DFT results

At the DFT-PBEsol level, Sn₂HfBa₃O₉ [P4/mmm] (uniaxial [110] strain of -0.5%) shows an a of 4.131 Å, a unit-cell edge length c of 12.37 Å, a D_calc of 7.647 g cm⁻³, an average distance from each atom to its closest neighbor of 2.231 Å, a shortest O–X distance (X in the first shell) of 2.058 Å and a maximum distance from O to its first-shell neighbors of 2.066 Å.
According to MACE-MPA-0+D3(BJ) (machine-learned potential), Sn₂SSe₃ [P3m1] has a C44 of 8.41 GPa.
At the DFT-PBE level, AlAg₂Mg [Fm-3m] shows a density of electronic states g(E) within roughly 0.2 eV on either side of the Fermi level of 0.214 states/eV per atom, a mean carrier speed at the Fermi energy of 13.02 10⁵ m/s, a Drude plasma energy ħω_p averaged over directions of 7.461 eV and a direction-averaged ρλ of 11.61 10⁻¹⁶ Ω m².
At the DFT-PBEsol level, AlTa₃C₂ MAX phase ((0001) in-plane biaxial strain of +2%) shows a theoretical band gap Eg of 0.00 eV.
According to DFT-PBE, MoSiC₂ [P3m1] (under 8 GPa) has a density of electronic states g(E) within roughly 0.4 eV on either side of the Fermi level of 0.386 states/eV per atom.
According to PET-OMat-S (machine-learned potential), niobium(IV) oxide [I4₁/amd] (under 3 GPa) has a cell volume per atom of 12.1 Å^3/atom. Experiment gives NbO2 (I41/a) at ambient pressure a volume of 11.68 Å³/atom (diffraction).
At the DFT-PBEsol level, ScGa3O6 [Cm] shows an E_form of -2.28 eV atom⁻¹.
At the MACE-MPA-0 (machine-learned potential) level, Cd₅CuO₆ [P31m] shows an E_form of -1.01 eV atom⁻¹.
At the DFT-r2SCAN level, MgKAs [P4/nmm] shows an electron effective mass of 0.18 m0.
According to DFT-r2SCAN, Pb3Sn2S5 [C2/m] has an E_form of -0.56 eV atom⁻¹.
At the DFT-PBEsol level, cadmium(II) telluride [P6₄22] (uniaxial [0001] strain of -2%) shows a ⟨ε⊥⟩ of 0.988 %.
According to PET-MAD-S 1.6 (machine-learned potential), LaHO₂ [P2₁/m] ((001) in-plane biaxial strain of -3%) has a cell volume per atom of 12.9 Å^3/atom.
According to DFT-PBEsol, strontium hafnium selenide [Pm-3m] has a cell volume per atom of 27.4 Å^3/atom.
At the DFT-PBEsol level, AlBiLaScO₆ [R3] shows a cell volume per atom of 12.0 Å^3/atom.
At the DFT-PBEsol level, Cu2HgSnO4 [I-42m] shows a D_calc of 7.734 g cm⁻³, an average distance from each atom to its closest neighbor of 2.058 Å, an a of 5.127 Å, a unit-cell edge length c of 8.337 Å and a ⟨dNN⟩ (O site, 4-fold coordination) of 2.102 Å.
According to DFT-PBEsol, CoFe₁₅ [Pm-3m] (uniaxial ε_[001] = +2%, ε⊥ = 0) has an average distance from each atom to its closest neighbor of 2.436 Å, a shortest Fe–X distance (X in the first shell) of 2.434 Å and a maximum distance from Fe to its first-shell neighbors of 2.443 Å.
At the DFT-PBE level, a 2D sheet of MoSSe (uniaxial strain of -1.5% in the sheet plane, transverse to the shortest primitive vector) (remark: doubtful) shows a VBM depth below vacuum of 5.99 eV.
According to PET-OMat-S (machine-learned potential), a sheet of GeSSe (-1.5% biaxial strain in its plane) has an elastic strain energy of 4.714 meV atom⁻¹ and a mean in-plane 2D stress (positive = tensile) of -1.444 N/m.
At the LDA (VWN) level, NbTaN₂ [P-62m] shows a theoretical band gap Eg of 0.00 eV.
At the GFN1-xTB (tight binding) level, In₆NP₅ [C222] shows a cell volume per atom of 24.9 Å^3/atom.
At the non-SCC DFTB (tight binding) level, beta-Si3N4 [P63/m] (-2.4% biaxial strain in the (10-10) plane, other dimensions held) shows an elastic strain energy of 29.11 meV atom⁻¹ and an average in-plane stress (tensile positive) of -19.47 GPa.
According to SevenNet-0 (machine-learned potential), SnGe [P6₃/mmc] has a structural energy difference relative to the P3m1 form of 81.04 meV atom⁻¹.
At the DFT-r2SCAN level, Ni2SeO4 [P4122] shows a magnetic moment of 0.00 μB/atom.
At the r²SCAN+rVV10 level, AgFeO2 [Cmcm] (+2% uniaxial strain along [100]) shows a magnetic moment of 0.00 μB/atom.